Calculated properties

1. Al₂SbAs (P4̄m2), P4̄m2 ordering: r2SCAN calculated energy gap 1.08 eV
2. In₂Al₂SbAs₃ (R3m): LDA calculated energy gap 0.00 eV
3. CSi₂O₆ (C2): PBEsol calculated energy gap 6.18 eV
4. Sc₃Al₂InN₆ (P1), P1 ordering: PBE0 calculated energy gap 3.35 eV
5. Cd₄SeS₃ (P4/mmm): rev-vdW-DF2 calculated energy gap 0.00 eV
6. TaWSi₄ (Cmmm), uniaxial strain ∥ [001]: -2.25%: AM05 calculated energy gap 0.00 eV
7. PtGeSb2Te5 (P3m1), -1.5% biaxial strain in the (0001) plane: LDA calculated energy gap 0.00 eV
8. Ga₆Se₂Te₇ (C2/m): HSE06 calculated energy gap 0.00 eV
9. MgPbGe₂N₄ (Cm): HSE06@PBE calculated energy gap 2.00 eV
10. Ba₂SrO₃ (P3̄m1), at 2 GPa: HSE06@PBE calculated energy gap 3.90 eV
11. Ti₂TaWRu₄ (P4/mmm): TPSS calculated energy gap 0.00 eV
12. CuPt-ordered In2PAs (R3m): HSE03 calculated energy gap 0.68 eV
13. MoS2, sheet, +1.6% biaxial strain in its plane: PBE calculated energy gap 1.49 eV
14. MgZnO2 (R-3m): HSE06@PBE calculated energy gap 4.47 eV; vs experimental value: Mg0.5Zn0.5O (alloy): band gap 4.5 eV (film)
15. Ga₅Al₃P₃As₅ (P3m1): LDA calculated energy gap 0.89 eV
16. Hf₃Zr₅Si₈ (Pm), in the Hf₃Ti₅Si₈ lattice: PBE calculated energy gap 0.00 eV
17. double perovskite Ba₂YNbO₆, +2% equibiaxial strain in (111), other strain components zero: rev-vdW-DF2 calculated energy gap 2.75 eV; vs experimental value: unstrained Ba2YNbO6 (Fm-3m): band gap 3.8 eV (powder, diffuse reflectance)
18. CsPbBr₃ (Amm2): PBE+D3(BJ) calculated energy gap 1.69 eV
19. HfPtSSe₃, 2D sheet, strained +1% along both in-plane axes: HSE06@PBE calculated energy gap 1.29 eV
20. InS (C2/m), under biaxial strain of +0.5% in the (001) plane: r2SCAN0 calculated energy gap 2.21 eV; vs experimental value: unstrained InS (β, orthorhombic, Pnnm): band gap 2.07 eV (indirect)
21. TiSnAs2Te2 (Imm2): PBE calculated energy gap 0.00 eV
22. Be3CS (P3m1), -2.4% biaxial strain in the (0001) plane: HSE06@PBE calculated energy gap 2.13 eV
23. Re2MoS5Se, sheet: HSE06@PBE calculated energy gap 0.90 eV
24. SnSiO₄ (P2₁), at 5 GPa: PBEsol calculated energy gap 2.36 eV
25. AlYO₃ (P3m1): HSE06 calculated energy gap 4.22 eV
26. BaHfFe₂Si₂ (P4mm), under biaxial strain of +0.8% in the (100) plane: PBE calculated energy gap 0.00 eV
27. WMo2ReS8 (Pmm2), +1.5% uniaxial strain along [001]: LDA calculated energy gap 0.00 eV
28. Cs₂HgF₄ (I4/mmm), under biaxial strain of -3% in the (001) plane: B3LYP calculated energy gap 3.63 eV
29. CsRbMg₂Cl₆ (P6̄m2), under biaxial strain of -3% in the (0001) plane: PBE+D3 calculated energy gap 5.14 eV
30. Te (Pm3̄m), applied [100]–[001] shear of +1.12%: r2SCAN calculated energy gap 0.00 eV; vs experimental value: unstrained Te (trigonal): band gap 0.33 eV (300 K, direct)
31. Ga₂AlB₃N₆ (Amm2), at 1.5 GPa: HSE06@PBE calculated energy gap 3.57 eV
32. Sc₂BN₃ (P6₃mc): LDA calculated energy gap 2.35 eV